{"compound": "monoclinic Ag₃Co₂Cu", "space_group": "#10", "system": "at 4.5 GPa", "method": "WC", "theoretical band gap [eV]": 0.00}
{"compound": "rutile-type F₂Ni", "system": "+0.8% biaxial strain in the (001) plane", "method": "HSE", "theoretical band gap [eV]": 5.96, "lab value": "unstrained F2Ni (P42/mnm): band gap = 9.0 eV"}
{"compound": "hexagonal B₂NP", "space_group": "#187", "method": "r²SCAN+rVV10", "theoretical band gap [eV]": 0.58}
{"compound": "trigonal Ge₂Sc₂Te₅", "space_group": "#164", "method": "GGA-PBEsol", "theoretical band gap [eV]": 0.68}
{"compound": "tetragonal Al₂HfO₆Sr", "space_group": "#123", "method": "LDA", "theoretical band gap [eV]": 2.10}
{"compound": "Y2O3", "space_group": "R3m", "method": "HSE", "theoretical band gap [eV]": 4.59, "lab value": "Y2O3 (cubic, Ia-3): band gap = 5.6 eV"}
{"compound": "monoclinic AlBP₂", "space_group": "#6", "method": "PBE0@PBE", "theoretical band gap [eV]": 2.03}
{"compound": "xanthoconite Ag₃AsS₃", "system": "-3% uniaxial strain along [001]", "method": "PBE+D3", "theoretical band gap [eV]": 1.67, "lab value": "unstrained Ag3AsS3 (R3c): optical gap = 2.01 eV (with the transitions taken as indirect, at an unstated temperature, from a Tauc plot)"}
{"compound": "In2PAs", "space_group": "P-4m2", "system": "+4.5% uniaxial strain along [001]", "method": "HSE", "theoretical band gap [eV]": 0.71}
{"compound": "wurtzite AlAs", "space_group": "#186", "system": "-3% biaxial strain in the (10-10) plane, other dimensions held", "method": "GGA-PBEsol", "theoretical band gap [eV]": 1.37, "lab value": "unstrained AlAs (zincblende, F-43m): band gap = 2.15 eV (298 K)"}
{"compound": "monoclinic Mo₄SSeTe₆", "space_group": "#6", "system": "+0.5% uniaxial strain along [010]", "method": "r²SCAN+D3(BJ)", "theoretical band gap [eV]": 0.42}
{"compound": "trigonal MgO₂Zn", "space_group": "#156", "system": "at 10 GPa", "method": "LDA", "theoretical band gap [eV]": 1.93, "lab value": "MgO2Zn (alloy, P63mc): band gap = 4.5 eV (film)"}
{"compound": "monoclinic As₂CdMgO₇", "space_group": "#5", "method": "HSE06@PBE", "theoretical band gap [eV]": 4.06}
{"compound": "RbPbI2Br", "space_group": "P4/mmm", "system": "at 1 GPa", "method": "PBE0@PBE", "theoretical band gap [eV]": 2.53}
{"compound": "tetragonal As₂BaPd₂", "space_group": "#139", "system": "started as C2/m", "method": "GGA-PBE", "theoretical band gap [eV]": 0.00, "lab value": "As2BaPd2 (P4/mmm): band gap = 0 eV (a metal, no gap)"}
{"compound": "orthorhombic Mg₃O₄Zn", "space_group": "#44", "system": "+2% uniaxial strain along [100], other dimensions held", "method": "GGA-PBEsol", "theoretical band gap [eV]": 2.29}